Relaxed structures from a DFT study of Mn on Al's site in LaAlO3 (R-3c)

They can include metastable forms and reference structures, such as a clean host or a free molecule. Learned potentials proposed many of the starting structures, and made any amorphous part.

A periodic cell (Al39La40MnO120, charge -1, atomic moments summing to 4.8 μB), relaxed in r2SCAN:
200
Lattice="-2.6844 -4.6495 13.1107 8.0532 7.7492 8.7405 -13.4219 1.5498 4.3702" pbc="T T T"
Mn 0 0 0
La 0 -0.003 3.244
La -5.374 0.005 3.278
O -2.901 -0.025 3.343
O -1.269 2.169 3.274
O 1.428 2.51 3.333
Al -8.043 1.554 4.371
Al -2.69 1.55 4.375
La -2.676 -1.546 5.465
O -6.786 0.637 5.467
O -1.422 0.644 5.469
O -9.46 0.925 5.468
O 1.264 0.918 5.474
O -4.115 0.956 5.488
O -7.874 3.103 5.467
La -5.368 3.106 5.465
O -2.512 3.113 5.452
La 0.001 3.092 5.462
O 2.866 3.092 5.485
Al -5.365 0.007 6.556
Al -0.001 0 6.552
Al -2.685 4.649 6.555
Al 2.686 4.648 6.557
O -6.617 -0.928 7.647
O -1.261 -0.914 7.642
O -3.93 -0.618 7.626
La -8.054 1.561 7.649
La -2.684 1.554 7.645
O -9.317 3.735 7.644
O -3.95 3.721 7.631
O 1.417 3.731 7.643
O -9.29 -0.618 7.66
O -5.548 1.549 7.663
O -0.163 1.547 7.655
O -10.903 1.554 7.661
O -6.634 4.024 7.657
O -1.267 4.009 7.651
O 4.102 4.024 7.661
La 5.375 6.205 7.659
Al -8.053 -1.55 8.741
Al -2.689 -1.542 8.735
Al -10.738 3.103 8.747
Al -5.368 3.102 8.74
Al -0.002 3.099 8.741
O -1.428 -2.453 9.824
O -4.146 -2.145 9.784
O -13.26 0.002 9.831
La -10.746 0.001 9.835
O -7.875 0 9.839
La -5.37 0.014 9.834
O -2.519 0.009 9.827
La -0.009 0.006 9.835
O -9.473 2.179 9.831
O -4.103 2.188 9.829
O 1.263 2.188 9.832
O -6.791 2.482 9.85
O -1.419 2.468 9.839
La -8.061 4.647 9.837
O -5.173 4.646 9.816
La 2.678 4.644 9.829
La -2.675 4.65 9.836
O 0.162 4.652 9.826
O -1.428 6.83 9.838
O 1.24 7.123 9.826
O 3.889 6.812 9.855
O 6.497 7.131 9.927
Al -5.402 -3.072 10.897
Al -2.684 1.549 10.925
Al -8.058 1.551 10.93
Al 2.685 1.55 10.926
Al -5.376 6.16 10.899
Al -0.003 6.2 10.925
Al 5.331 6.184 10.953
O -4.016 -3.613 11.942
O -10.915 -1.563 12.034
La -8.066 -1.552 12.02
La -2.687 -1.558 12.03
O -5.589 -1.51 11.994
O -0.172 -1.543 12.028
O -9.321 0.616 12.01
O -3.949 0.633 12.012
O 1.425 0.626 12.004
O -12 0.913 12.016
O -6.641 0.943 12.034
O -1.258 0.922 12.017
La -10.745 3.099 12.02
O -8.258 3.084 12.034
La -5.364 3.095 12.023
O -2.847 3.094 12.02
La 0.003 3.098 12.022
O 2.513 3.091 12.03
O -6.644 5.209 11.98
O 4.107 5.248 12.015
O -1.253 5.271 12.013
O -3.935 5.553 12.023
O 1.428 5.563 12.011
O -5.613 7.621 11.955
O -0.163 7.745 12.025
La -2.691 7.752 12.031
Al -10.74 0.001 13.11
Al -5.38 0.007 13.108
Al 0.005 0.009 13.113
Al -8.058 4.641 13.109
Al -2.673 4.643 13.114
Al 2.687 4.648 13.111
O -7.89 -3.096 14.197
La -5.363 -3.102 14.191
O -9.481 -0.913 14.211
O -4.118 -0.904 14.199
O -12.16 -0.598 14.207
O -6.801 -0.621 14.209
O -1.408 -0.559 14.242
O -10.566 1.559 14.192
La -8.056 1.552 14.2
O -5.206 1.556 14.202
La -2.688 1.555 14.199
O 0.204 1.566 14.188
La 2.692 1.552 14.202
O -6.795 3.728 14.204
O -1.412 3.706 14.188
O 3.947 3.736 14.206
O -9.478 4.024 14.218
O -4.104 4.017 14.209
O 1.268 4.033 14.212
O -7.881 6.192 14.194
La -5.366 6.209 14.193
O -2.464 6.16 14.228
La 0.013 6.202 14.202
O 2.862 6.213 14.188
O -2.44 -2.971 14.267
O -4.037 8.263 14.28
Al -8.05 -1.551 15.296
Al -13.385 -1.535 15.268
Al -2.678 -1.511 15.323
Al -5.369 3.1 15.296
Al 0.005 3.099 15.292
Al -2.651 7.722 15.325
O -14.55 -2.481 16.294
O -9.293 -2.473 16.396
O -11.942 -2.163 16.366
O -6.625 -2.181 16.384
La -10.732 0.005 16.392
O -8.216 -0.002 16.395
La -5.379 -0.001 16.384
O -2.88 0.003 16.406
La 0.008 0.003 16.386
O -6.634 2.181 16.383
O -1.263 2.168 16.372
O -9.316 2.462 16.39
O -3.95 2.462 16.393
O 1.42 2.471 16.39
La -8.043 4.644 16.387
O -5.534 4.641 16.395
La -2.684 4.637 16.389
O -0.179 4.649 16.383
La 2.693 4.649 16.387
O 5.207 4.647 16.391
O -3.907 6.794 16.438
O -6.625 7.102 16.397
Al -2.686 1.548 17.481
Al 2.685 1.546 17.475
Al -8.052 1.55 17.481
Al -5.364 6.192 17.487
La -13.428 -1.556 18.563
O -12.155 0.626 18.561
O -6.786 0.641 18.57
O -1.419 0.625 18.564
O -9.47 0.919 18.579
O -4.103 0.928 18.59
O 1.263 0.915 18.577
O -7.89 3.103 18.567
La -5.37 3.095 18.576
O -2.505 3.101 18.558
La 0.001 3.088 18.573
O 2.85 3.095 18.56
O -4.124 5.267 18.596
O 1.236 5.267 18.562
O -6.792 5.564 18.579
O -1.436 5.577 18.575
Al -10.739 0.002 19.664
Al -8.053 4.65 19.669
Al -2.689 4.643 19.665
O -10.919 1.557 20.737
O -9.317 3.731 20.747
O -3.939 3.693 20.734
O -5.541 1.537 20.77
La -2.686 1.544 20.756
O -0.18 1.547 20.755
La -8.054 1.557 20.76
O 1.407 3.725 20.754
O -6.631 4.006 20.753
O -1.267 4.013 20.754
La -5.378 6.196 20.757
Al -5.363 3.099 21.846
Al -0.011 3.096 21.851
O -9.481 2.14 22.888
O -6.784 2.481 22.947
La -2.68 4.645 22.942
O -5.152 4.674 22.879
La -8.053 4.653 22.977

A periodic cell (Al39La40MnO120, charge +1, atomic moments summing to 2.9 μB), relaxed in r2SCAN:
200
Lattice="-2.6844 -4.6495 13.1107 8.0532 7.7492 8.7405 -13.4219 1.5498 4.3702" pbc="T T T"
Mn 0 0 0
La -5.376 0.001 3.282
O -2.844 -0.005 3.274
La 0.001 0 3.309
O -1.26 2.178 3.263
O 1.417 2.462 3.272
Al -2.685 1.548 4.369
Al -8.054 1.55 4.37
La -2.689 -1.55 5.47
O -6.794 0.638 5.464
O -1.42 0.637 5.46
O -9.486 0.913 5.46
O -4.105 0.911 5.463
O 1.261 0.915 5.46
O -7.898 3.101 5.461
La -5.368 3.096 5.464
O -2.519 3.101 5.455
La -0.001 3.105 5.47
O 2.842 3.102 5.457
Al -10.717 -0.009 6.57
Al -5.369 -0.003 6.555
Al 0 0 6.558
Al -2.684 4.65 6.555
Al 2.68 4.648 6.554
O -6.63 -0.916 7.647
O -1.261 -0.917 7.649
O -10.904 1.549 7.638
O -5.528 1.546 7.647
La -2.687 1.549 7.645
O -0.161 1.549 7.648
O -9.318 3.735 7.643
O -3.946 3.731 7.642
O 1.421 3.736 7.646
O -6.631 4.008 7.647
O -1.264 4.013 7.649
O 4.103 4.007 7.647
La 5.333 6.185 7.638
O -9.311 -0.635 7.65
O -3.947 -0.641 7.65
La -8.045 1.549 7.653
Al -2.683 -1.551 8.742
Al -8.053 -1.55 8.74
Al -10.739 3.1 8.739
Al -5.366 3.097 8.737
Al 0 3.1 8.739
O -1.422 -2.467 9.843
O -4.105 -2.19 9.842
O -13.262 0.003 9.828
La -10.734 -0.001 9.84
O -7.891 0 9.833
La -5.371 0.003 9.829
O -2.523 -0.002 9.835
La 0.004 0.01 9.829
O -9.475 2.187 9.828
O -4.104 2.185 9.83
O 1.265 2.19 9.831
O -6.788 2.463 9.834
O -1.419 2.461 9.835
La -8.057 4.644 9.83
O -5.203 4.645 9.826
La -2.678 4.644 9.826
O 0.157 4.65 9.832
La 2.677 4.644 9.835
O -1.421 6.839 9.834
O 3.954 6.837 9.834
O 1.266 7.111 9.834
O 6.632 7.144 9.831
Al -8.052 1.55 10.924
Al 2.684 1.55 10.925
Al -2.685 1.554 10.924
Al -5.366 6.176 10.909
Al 0.004 6.197 10.924
Al 5.35 6.185 10.942
O -3.925 -3.722 12.028
O -5.526 -1.556 12.02
O -0.167 -1.563 12.026
O -10.897 -1.549 12.02
La -8.059 -1.545 12.015
La -2.681 -1.513 12.008
O -9.315 0.637 12.014
O -3.95 0.64 12.017
O 1.418 0.63 12.013
O -11.999 0.914 12.016
O -6.632 0.909 12.02
O -1.267 0.908 12.02
La -10.735 3.1 12.017
O -8.211 3.099 12.019
La -5.37 3.09 12.016
O -2.846 3.103 12.016
La -0.001 3.099 12.02
O 2.519 3.094 12.022
O -6.629 5.289 12.014
O -1.267 5.291 12.016
O 4.101 5.276 12.018
O -3.956 5.57 12.023
O 1.419 5.559 12.02
La -2.654 7.726 12.007
O -0.156 7.749 12.018
O -5.558 7.759 12.029
Al -10.735 0.005 13.109
Al -5.368 -0.001 13.112
Al 0 0 13.111
Al -8.053 4.649 13.11
Al 2.681 4.645 13.112
Al -2.685 4.65 13.11
O -7.897 -3.099 14.203
La -5.399 -3.077 14.214
O -2.495 -3.11 14.193
O -9.473 -0.91 14.202
O -4.097 -0.92 14.198
O -12.155 -0.627 14.203
O -6.786 -0.641 14.205
O -1.424 -0.639 14.208
O -5.207 1.547 14.205
O -10.572 1.555 14.199
La -8.053 1.551 14.2
La -2.684 1.559 14.205
O 0.158 1.551 14.202
La 2.682 1.55 14.203
O -6.786 3.742 14.201
O -1.421 3.741 14.201
O 3.946 3.735 14.205
O -9.471 4.02 14.209
O -4.104 4.01 14.204
O 1.262 4.012 14.207
O -7.887 6.212 14.195
La -5.373 6.163 14.214
O -2.528 6.206 14.202
La 0.006 6.194 14.207
O 2.843 6.198 14.201
O -4.128 8.371 14.194
Al -13.403 -1.536 15.28
Al -8.057 -1.548 15.297
Al -2.687 -1.527 15.312
Al -5.369 3.096 15.297
Al -0.001 3.1 15.297
O -14.685 -2.495 16.39
O -9.32 -2.461 16.387
O -12.007 -2.187 16.388
O -6.632 -2.19 16.387
La -10.729 0.005 16.386
O -8.21 0 16.389
La -5.375 0.006 16.396
O -2.851 0.005 16.395
La 0.004 0.006 16.391
O -6.634 2.188 16.387
O -1.265 2.186 16.387
O -9.318 2.46 16.39
O -3.949 2.465 16.391
O 1.422 2.463 16.393
La -8.057 4.639 16.392
La -2.682 4.648 16.393
O -0.162 4.649 16.389
O 5.209 4.647 16.393
O -5.53 4.651 16.386
La 2.681 4.651 16.382
O -3.948 6.839 16.379
O -6.632 7.116 16.378
Al -8.054 1.55 17.482
Al 2.686 1.55 17.482
Al -2.687 1.553 17.484
Al -5.37 6.2 17.479
La -13.386 -1.535 18.584
O -12.156 0.642 18.574
O -6.789 0.637 18.572
O -1.421 0.642 18.574
O -9.473 0.913 18.576
O -4.108 0.919 18.579
O 1.265 0.915 18.578
O -7.892 3.1 18.573
La -5.366 3.102 18.576
O -2.525 3.104 18.574
La -0.009 3.1 18.568
O 2.851 3.101 18.583
O -4.106 5.29 18.571
O 1.258 5.285 18.571
O -6.792 5.567 18.572
O -1.423 5.565 18.574
Al -10.733 0.002 19.668
Al -8.054 4.649 19.663
Al -2.684 4.652 19.666
Al 2.664 4.658 19.651
O -10.895 1.548 20.764
La -8.051 1.547 20.751
O -5.534 1.549 20.765
O -0.155 1.549 20.76
La -2.685 1.553 20.758
O -9.314 3.735 20.761
O -3.948 3.738 20.759
O 1.433 3.736 20.762
O -6.633 4.013 20.762
O -1.26 4.012 20.758
La -5.365 6.2 20.751
Al -5.369 3.101 21.852
Al 0 3.099 21.851
O -9.471 2.188 22.95
La -8.054 4.649 22.913
La -2.678 4.649 22.938
O -5.209 4.655 22.947
O -6.793 2.471 22.959

A periodic cell (Al15La16MnO48, atomic moments summing to 3.9 μB), relaxed in r2SCAN with forces of up to 0.22 eV/Å left:
80
Lattice="-5.3688 3.0997 8.7405 -5.3688 -3.0997 -8.7405 0 -6.1993 8.7405" pbc="T T T"
La -5.388 -3.093 -5.451
Al -2.697 -1.558 -4.372
O -5.401 -4.561 -3.411
O -4.118 -2.207 -3.288
O -6.793 -2.273 -3.149
Al -5.378 -3.106 -2.185
O -3.964 -3.942 -1.229
La -5.38 -6.185 -1.085
O -6.64 -4.004 -1.085
La -8.069 -1.582 -1.107
La -2.681 -1.555 -1.11
O -5.355 -1.644 -0.971
Al -2.695 -4.656 -0.001
Al -5.379 -0.008 0
Mn -0.008 -0.007 0
O -8.123 -2.995 0.938
O -2.663 -2.98 0.92
O -5.387 -7.49 0.976
O -4.102 -5.209 1.137
La -5.378 -3.091 1.083
O -6.818 -0.65 1.071
O -1.475 -0.599 1.119
O -4.133 -0.734 1.24
O -6.81 -5.297 1.266
O -9.488 -0.711 1.273
Al -5.381 -6.151 2.211
Al -8.055 -1.566 2.189
Al -2.706 -1.565 2.191
O -6.64 -2.4 3.122
O -1.268 -2.383 3.135
O -3.956 -7.023 3.158
O -6.648 -7.117 3.286
La -2.688 -4.665 3.281
La -8.069 -4.645 3.281
O -9.318 -2.469 3.29
O -3.946 -2.5 3.266
La -5.387 0.005 3.268
O -8.043 -0.101 3.399
O -2.69 -0.111 3.421
O -5.374 -4.755 3.456
Al -5.379 -3.106 4.37
Al -0.01 -3.108 4.369
Al -2.695 1.543 4.37
O -8.068 -6.104 5.32
O -2.716 -6.116 5.34
O -5.383 -1.457 5.282
O -1.441 -3.746 5.448
La -5.373 -6.217 5.471
O -6.812 -3.713 5.473
La -8.07 -1.552 5.455
La -2.691 -1.571 5.464
O -4.112 0.903 5.454
O -9.491 -3.829 5.606
O -4.117 -3.815 5.615
O -6.806 0.809 5.58
Al -8.052 -4.649 6.547
Al -2.704 -4.648 6.549
Al -5.379 -0.062 6.528
O -6.626 -5.477 7.501
O -1.268 -5.502 7.465
O -3.95 -0.913 7.478
O -9.281 -5.612 7.621
O -6.659 -1.005 7.6
O -3.941 -5.563 7.668
La -5.378 -3.12 7.654
O -8.095 -3.234 7.82
O -2.634 -3.219 7.803
O -5.371 1.275 7.762
Al -2.694 -1.558 8.741
O -5.406 -4.57 9.71
La -2.689 -4.631 9.845
O -4.117 -2.21 9.826
La -5.378 -0.031 9.826
La -8.078 -4.659 9.856
O -6.795 -2.274 9.966
Al -5.381 -3.108 10.924
O -3.964 -3.942 11.885
O -6.643 -4.009 12.026
O -5.359 -1.653 12.149
La -5.368 -3.121 14.185

A periodic cell (Al39La40MnO120, atomic moments summing to 3.9 μB), relaxed in r2SCAN:
200
Lattice="-2.6844 -4.6495 13.1107 8.0532 7.7492 8.7405 -13.4219 1.5498 4.3702" pbc="T T T"
Mn 0 0.001 0
O 1.442 2.405 3.224
La -5.371 -0.001 3.281
La -0.012 0.007 3.29
O -1.253 2.156 3.278
O -2.812 -0.065 3.388
Al -8.058 1.555 4.367
Al -2.69 1.555 4.379
O -2.574 3.163 5.382
O 2.793 3.159 5.389
La -2.688 -1.547 5.469
O -6.818 0.716 5.546
O -1.441 0.718 5.544
O 1.245 0.945 5.467
O -9.507 0.954 5.458
O -4.127 0.961 5.482
La -5.376 3.107 5.463
La -0.001 3.106 5.47
Al -10.728 -0.003 6.56
Al -5.371 0 6.557
Al -0.001 0 6.556
Al -2.685 4.65 6.555
Al 2.686 4.649 6.557
O -6.613 -0.955 7.642
O -1.247 -0.946 7.643
O -9.296 -0.723 7.557
O -3.93 -0.72 7.572
La -2.682 1.542 7.649
La -8.054 1.551 7.645
O -9.306 3.705 7.638
O -3.935 3.694 7.633
O 1.433 3.706 7.642
O -6.621 3.924 7.568
O -1.248 3.932 7.575
O 4.12 3.926 7.574
La 5.376 6.179 7.644
O -10.848 1.493 7.727
O -5.481 1.483 7.741
O -0.103 1.492 7.729
O 2.584 6.14 7.732
Al -2.683 -1.552 8.745
Al -8.053 -1.549 8.74
Al -10.741 3.104 8.743
Al -5.371 3.095 8.736
Al 0 3.099 8.741
O -13.32 0.061 9.745
O -7.952 0.064 9.736
O -2.582 0.059 9.75
O -5.257 4.702 9.723
O -4.123 -2.155 9.843
La -10.744 0.007 9.831
La -5.372 0.003 9.833
La -0.004 0.009 9.831
O -6.805 2.498 9.848
O -1.433 2.49 9.837
La -8.061 4.648 9.829
La -2.682 4.647 9.826
O 0.105 4.706 9.753
La 2.68 4.651 9.832
O 1.239 7.147 9.831
O -1.436 -2.382 9.91
O -9.494 2.267 9.908
O -4.119 2.269 9.911
O 1.248 2.267 9.907
O -1.439 6.913 9.907
O 3.904 6.903 9.928
O 6.549 7.168 9.885
Al -5.378 -3.095 10.92
Al -8.058 1.543 10.925
Al -2.681 1.548 10.926
Al 2.684 1.55 10.925
Al -5.373 6.153 10.901
Al 0.001 6.199 10.923
Al 5.347 6.191 10.942
O -3.91 -3.821 11.921
O -11.981 0.831 11.934
O -6.618 0.813 11.932
O -1.244 0.823 11.935
O -3.923 5.436 11.915
O 1.441 5.484 11.94
La -8.051 -1.554 12.023
La -2.673 -1.535 12.026
O -9.306 0.587 12.003
O -3.935 0.607 12.012
O 1.437 0.599 12.003
La -10.737 3.095 12.018
La -5.363 3.082 12.016
La 0.002 3.099 12.013
O -6.634 5.187 11.979
O 4.121 5.236 12.014
O -1.244 5.257 12.014
La -2.677 7.73 12
O -10.848 -1.615 12.105
O -5.453 -1.621 12.118
O -0.112 -1.61 12.113
O -8.178 3.014 12.118
O -2.77 3.028 12.109
O 2.57 3.038 12.107
O -5.506 7.555 12.077
O -0.106 7.693 12.098
Al -10.738 0 13.108
Al -5.371 0.004 13.116
Al 0.004 0.014 13.113
Al -8.058 4.636 13.108
Al -2.683 4.646 13.105
Al 2.684 4.65 13.112
O -7.947 -3.042 14.123
O -2.547 -2.905 14.144
O -10.624 1.612 14.113
O -5.285 1.622 14.111
O 0.124 1.637 14.102
O -7.941 6.26 14.107
O -2.6 6.271 14.103
O 2.795 6.264 14.116
La -10.734 -3.097 14.2
La -5.376 -3.078 14.222
O -12.175 -0.586 14.207
O -6.81 -0.606 14.207
O -1.42 -0.537 14.242
La -8.057 1.553 14.205
La -2.69 1.569 14.206
La 2.683 1.553 14.202
O -4.118 4.042 14.209
O -9.491 4.051 14.217
O 1.252 4.063 14.217
La -5.378 6.183 14.194
La -0.002 6.204 14.198
O -9.494 -0.834 14.281
O -4.131 -0.786 14.306
O -6.81 3.826 14.286
O -1.436 3.837 14.288
O 3.928 3.818 14.286
O -4.144 8.472 14.3
Al -13.4 -1.541 15.28
Al -8.055 -1.549 15.298
Al -2.681 -1.503 15.321
Al -5.372 3.101 15.295
Al 0.005 3.107 15.296
O -14.602 -2.518 16.336
O -11.957 -2.253 16.292
O -6.615 -2.263 16.315
O -9.301 2.383 16.313
O -3.935 2.38 16.311
O 1.441 2.383 16.312
O -6.617 7.031 16.31
O -9.292 -2.497 16.39
La -10.734 -0.002 16.39
La -5.372 0.002 16.398
La 0.008 0.003 16.392
O -6.621 2.159 16.383
O -1.248 2.152 16.373
La -8.05 4.64 16.389
La -2.681 4.646 16.389
La 2.688 4.643 16.388
O -3.93 6.805 16.378
O -8.159 -0.055 16.468
O -2.797 -0.052 16.498
O -5.471 4.59 16.472
O -0.101 4.586 16.485
O 5.266 4.588 16.475
Al 2.687 1.546 17.478
Al -8.054 1.551 17.481
Al -2.683 1.555 17.485
Al -5.37 6.201 17.476
O -10.637 -1.49 18.49
O -7.95 3.158 18.491
O -2.572 3.166 18.48
O 2.795 3.158 18.494
La -13.43 -1.529 18.579
O -12.174 0.725 18.648
O -6.806 0.717 18.646
O -9.487 0.944 18.579
O 1.252 0.946 18.583
O -4.118 0.956 18.589
La -5.371 3.106 18.573
La 0 3.099 18.575
O -4.123 5.37 18.648
O -6.806 5.596 18.577
O -1.44 5.605 18.579
O -1.433 0.726 18.654
O 1.242 5.374 18.664
Al -10.74 0.001 19.664
Al -8.052 4.649 19.664
Al -2.682 4.65 19.664
O -3.927 3.689 20.739
O -6.612 3.932 20.678
O -1.235 3.934 20.674
O -10.846 1.492 20.832
La -8.053 1.543 20.75
O -5.48 1.486 20.84
La -2.678 1.543 20.759
O -9.298 3.705 20.754
O 1.453 3.696 20.763
La -5.365 6.197 20.751
Al -5.364 3.095 21.842
Al 0.004 3.096 21.854
O -5.241 4.715 22.833
O -6.801 2.495 22.943
La -8.043 4.644 22.932
O -9.495 2.245 22.997

A periodic cell (Al15La16MnO48, charge -1, atomic moments summing to 4.8 μB), relaxed in r2SCAN with forces of up to 0.15 eV/Å left:
80
Lattice="-5.3688 3.0997 8.7405 -5.3688 -3.0997 -8.7405 0 -6.1993 8.7405" pbc="T T T"
La -5.404 -3.125 -5.47
Al -2.722 -1.568 -4.356
O -5.358 -4.587 -3.37
O -4.164 -2.191 -3.275
O -6.849 -2.353 -3.148
Al -5.407 -3.116 -2.172
O -3.967 -3.865 -1.184
La -5.418 -6.225 -1.067
O -6.645 -4.055 -1.069
La -8.094 -1.583 -1.072
La -2.69 -1.558 -1.072
O -5.464 -1.636 -0.984
Al -2.722 -4.667 0.016
Al -5.405 -0.018 0.015
Mn -0.037 -0.016 0.017
O -5.297 -7.533 1.028
O -8.029 -3.056 1.008
O -2.633 -3.029 0.979
O -4.149 -5.198 1.145
La -5.412 -3.11 1.088
O -6.886 -0.61 1.06
O -6.858 -5.434 1.232
O -1.652 -0.581 1.171
O -4.25 -0.855 1.266
O -9.508 -0.905 1.368
Al -5.403 -6.175 2.224
Al -8.063 -1.589 2.232
Al -2.757 -1.578 2.224
O -1.235 -2.303 3.148
O -3.959 -6.967 3.196
O -6.6 -2.311 3.152
O -6.651 -7.188 3.284
La -8.094 -4.678 3.284
La -2.698 -4.689 3.284
O -3.932 -2.566 3.311
La -5.418 0.007 3.292
O -5.491 -4.751 3.43
O -9.272 -2.552 3.375
O -8.115 -0.094 3.414
O -2.83 -0.117 3.456
Al -5.407 -3.117 4.386
Al -0.039 -3.116 4.385
Al -2.723 1.534 4.387
O -7.984 -6.116 5.32
O -5.322 -1.481 5.339
O -2.697 -6.142 5.358
O -1.545 -3.681 5.394
La -5.394 -6.238 5.478
O -6.883 -3.667 5.458
La -2.721 -1.556 5.491
La -8.117 -1.549 5.487
O -4.162 0.956 5.49
O -9.581 -3.93 5.624
O -4.213 -3.924 5.619
O -6.855 0.732 5.577
Al -8.057 -4.653 6.548
Al -2.75 -4.646 6.539
Al -5.41 -0.058 6.549
O -1.3 -5.324 7.402
O -6.562 -5.38 7.507
O -3.957 -0.803 7.542
O -9.158 -5.648 7.608
O -6.665 -1.037 7.626
O -3.922 -5.626 7.712
La -5.4 -3.127 7.68
O -5.519 1.3 7.747
O -8.179 -3.205 7.795
O -2.784 -3.181 7.764
Al -2.722 -1.568 8.755
La -8.128 -4.678 9.847
La -2.721 -4.653 9.845
O -5.348 -4.6 9.755
O -4.168 -2.181 9.841
La -5.395 -0.006 9.841
O -6.845 -2.367 9.954
Al -5.407 -3.119 10.942
O -3.963 -3.881 11.918
O -6.647 -4.045 12.045
O -5.457 -1.645 12.139
La -5.409 -3.109 14.234

A periodic cell (Al39La40MnO120, charge -1, atomic moments summing to 4.8 μB), relaxed in r2SCAN:
200
Lattice="-2.6844 -4.6495 13.1107 8.0532 7.7492 8.7405 -13.4219 1.5498 4.3702" pbc="T T T"
Mn 0 0.001 0
La -5.37 0.002 3.281
La 0.007 -0.006 3.252
O -1.247 2.148 3.284
O 1.45 2.446 3.26
O -2.864 -0.053 3.384
Al -8.047 1.556 4.369
Al -2.689 1.552 4.375
O -2.544 3.144 5.409
O 2.823 3.132 5.431
La -2.68 -1.543 5.465
O -6.818 0.672 5.527
O -1.448 0.68 5.526
O -9.492 0.949 5.45
O 1.243 0.938 5.463
O -4.14 0.978 5.471
La -5.374 3.111 5.463
La 0.001 3.094 5.464
Al -5.367 0.006 6.556
Al -0.001 0.001 6.555
Al -2.684 4.65 6.556
Al 2.687 4.65 6.557
O -9.261 -0.673 7.584
O -3.904 -0.656 7.563
La -2.682 1.549 7.642
La -8.056 1.558 7.646
O -3.933 3.701 7.636
O 1.433 3.713 7.649
O -6.616 3.974 7.6
O -1.248 3.971 7.602
O 4.121 3.978 7.606
O -6.593 -0.951 7.661
O -1.236 -0.939 7.656
O -10.842 1.513 7.727
O -5.511 1.515 7.71
O -0.132 1.518 7.696
O -9.298 3.715 7.654
O 2.545 6.166 7.69
La 5.389 6.201 7.66
Al -8.053 -1.549 8.741
Al -2.692 -1.541 8.732
Al -10.735 3.104 8.75
Al -5.37 3.103 8.738
Al -0.001 3.099 8.741
O -4.176 -2.117 9.763
O -13.294 0.036 9.785
La -10.744 0.009 9.84
O -7.924 0.043 9.78
La -5.376 0.017 9.829
O -2.557 0.043 9.776
La -0.012 0.01 9.832
O -6.809 2.502 9.843
O -1.435 2.487 9.832
La -2.679 4.649 9.834
La 2.676 4.648 9.828
La -8.063 4.656 9.836
O -5.219 4.685 9.759
O 0.13 4.681 9.785
O 1.215 7.145 9.811
O -1.458 -2.418 9.886
O -9.491 2.237 9.898
O -4.121 2.236 9.884
O 1.246 2.225 9.878
O 3.858 6.845 9.916
O -1.454 6.866 9.894
O 6.464 7.156 9.904
Al -5.401 -3.075 10.893
Al -2.684 1.547 10.926
Al -8.059 1.553 10.931
Al 2.685 1.55 10.926
Al -5.374 6.157 10.9
Al -0.002 6.2 10.924
Al 5.332 6.188 10.951
O -3.975 -3.681 11.844
La -8.058 -1.553 12.025
La -2.689 -1.564 12.026
O -9.301 0.594 12.02
O -3.934 0.613 12.017
O 1.441 0.607 12.01
O -11.975 0.878 11.961
O -6.62 0.885 11.968
O -1.242 0.872 11.961
La -10.738 3.098 12.02
La -5.363 3.09 12.022
La 0.004 3.092 12.02
O -6.632 5.186 11.982
O 4.133 5.229 12.029
O -1.232 5.251 12.024
O -3.913 5.489 11.954
O 1.451 5.529 11.958
O -5.552 7.569 12.028
La -2.691 7.742 12.025
O -10.878 -1.593 12.077
O -5.53 -1.558 12.057
O -0.136 -1.576 12.073
O -8.214 3.047 12.089
O -2.804 3.054 12.073
O 2.543 3.063 12.07
O -0.13 7.716 12.066
Al -10.74 0.002 13.111
Al -5.379 0.01 13.11
Al 0.003 0.009 13.111
Al -8.056 4.642 13.111
Al -2.674 4.641 13.112
Al 2.687 4.649 13.111
O -5.249 1.596 14.149
O 0.161 1.603 14.133
O -7.917 6.227 14.148
O 2.825 6.244 14.145
O -7.925 -3.066 14.156
La -5.363 -3.092 14.196
O -2.502 -2.919 14.194
O -12.186 -0.578 14.193
O -6.821 -0.601 14.199
O -1.422 -0.535 14.24
O -10.595 1.587 14.152
La -8.055 1.557 14.204
La -2.691 1.561 14.2
La 2.685 1.553 14.202
O -9.494 4.043 14.212
O -4.12 4.037 14.205
O 1.248 4.056 14.203
La -5.364 6.214 14.196
O -2.523 6.209 14.164
La 0.005 6.204 14.197
O -9.504 -0.878 14.264
O -4.14 -0.839 14.268
O -6.811 3.779 14.261
O -1.434 3.765 14.253
O 3.922 3.772 14.26
O -4.078 8.332 14.378
Al -13.385 -1.538 15.271
Al -8.051 -1.55 15.298
Al -2.679 -1.506 15.322
Al -5.37 3.102 15.296
Al 0.005 3.097 15.291
Al -2.653 7.725 15.329
O -14.517 -2.505 16.318
O -11.912 -2.195 16.306
O -6.599 -2.216 16.328
O -9.299 2.426 16.344
O -3.933 2.414 16.338
O 1.438 2.413 16.324
O -6.595 7.069 16.336
O -9.269 -2.494 16.411
La -10.73 0.003 16.395
O -8.183 -0.031 16.438
La -5.374 0 16.389
La 0.01 -0.006 16.386
O -1.245 2.148 16.379
O -6.618 2.164 16.391
La -8.04 4.64 16.389
O -5.496 4.607 16.445
La -2.679 4.633 16.392
O -0.13 4.607 16.442
La 2.69 4.642 16.381
O 5.24 4.615 16.436
O -2.835 -0.035 16.463
O -3.878 6.768 16.459
Al -2.683 1.548 17.484
Al 2.681 1.547 17.472
Al -8.052 1.551 17.482
Al -5.362 6.191 17.49
O -10.598 -1.515 18.532
O -7.921 3.133 18.526
O -2.542 3.136 18.512
O 2.788 3.138 18.495
La -13.443 -1.549 18.562
O -12.174 0.673 18.616
O -6.805 0.679 18.62
O -1.437 0.676 18.622
O -9.486 0.937 18.573
O -4.12 0.949 18.586
O 1.244 0.935 18.568
La -5.371 3.101 18.581
La 0.002 3.093 18.576
O 1.207 5.324 18.638
O -6.817 5.589 18.565
O -1.461 5.602 18.561
O -4.15 5.307 18.659
Al -10.74 0 19.665
Al -8.053 4.65 19.667
Al -2.687 4.644 19.666
O -6.605 3.97 20.697
O -1.235 3.979 20.695
O -10.876 1.518 20.791
O -5.509 1.507 20.813
La -2.679 1.54 20.758
La -8.053 1.555 20.76
O -9.296 3.712 20.759
O -3.913 3.673 20.751
O 1.438 3.701 20.771
La -5.373 6.193 20.756
Al -5.364 3.098 21.848
Al -0.007 3.095 21.853
O -5.19 4.704 22.838
O -6.806 2.503 22.938
La -2.684 4.649 22.941
O -9.503 2.204 22.962
La -8.061 4.656 22.97
